CuFeF5 (space group C2/m) by r²SCAN+U => volume per atom 12.8 Å^3/atom
GdPd2Pt2 (space group Cmmm) by r²SCAN => volume per atom 17.0 Å^3/atom
CdF2 (space group R-3m) by r²SCAN+rVV10 => volume per atom 13.3 Å^3/atom; vs expt.: CdF2 (Fm-3m): volume 13.03 Å³/atom (diffraction)
KBaVS4 (space group P21/m) by GGA-PBE => volume per atom 29.7 Å^3/atom
β-NaFeO2 by PBE0 => volume per atom 13.6 Å^3/atom; vs expt.: volume 13.60 Å³/atom (diffraction)
Cr2AgC (space group P-6m2) by r²SCAN => volume per atom 12.6 Å^3/atom
Rb3Fe2Cl8 (space group Amm2) by r²SCAN+U+rVV10 => volume per atom 29.6 Å^3/atom
NH2BrO4 (space group P1) by r²SCAN+D4 => volume per atom 13.4 Å^3/atom
CsCrCl3 (space group P21/c) by r²SCAN+rVV10 => volume per atom 28.2 Å^3/atom; vs expt.: CsCrCl3 (P63mc): volume 28.38 Å³/atom (diffraction)
LiRaF3 (space group P63/mmc) by r²SCAN0 => volume per atom 13.4 Å^3/atom
LaBO3 (space group R-3c) by r²SCAN => volume per atom 14.0 Å^3/atom; vs expt.: LaBO3 (Pnma): volume 12.39 Å³/atom (296 K, diffraction)
Rb2SiI6 (space group P63mc) by r²SCAN+rVV10 => volume per atom 39.3 Å^3/atom
YNi4Sn (space group P6/mmm) by r²SCAN => volume per atom 15.2 Å^3/atom
KBS2 (space group C2/c) by r²SCAN => volume per atom 22.3 Å^3/atom; vs expt.: KBS2 (R-3c): volume 24.41 Å³/atom (diffraction)
Ca2ZnWO6 (space group I4/m) by HSE06 => volume per atom 11.8 Å^3/atom
WMnP (space group Pnma) by r²SCAN => volume per atom 12.6 Å^3/atom
Hf2Ni2P (space group Cmcm) by r²SCAN => volume per atom 15.2 Å^3/atom
Mg2B2O5 (space group P-1) by GGA-PBEsol => volume per atom 9.5 Å^3/atom; vs expt.: volume 9.57 Å³/atom (diffraction)
Ag2PbO2 (space group C2/c) by GGA-PBE => volume per atom 18.7 Å^3/atom; vs expt.: volume 17.30 Å³/atom (diffraction)
Ni2HgBi2Sb (space group P63/mmc), ISPIN = 1 by r²SCAN => volume per atom 23.5 Å^3/atom
Li3MnFe2O6 (space group C2/m) by r²SCAN+U => volume per atom 9.1 Å^3/atom
SrCd3O4 (space group Pm-3m) by HSE06 => volume per atom 14.0 Å^3/atom
BaSrI3 (space group Cmc21) by r²SCAN+rVV10 => volume per atom 42.5 Å^3/atom
KCuHfSe3 (space group P21/m) by r²SCAN+rVV10 => volume per atom 24.3 Å^3/atom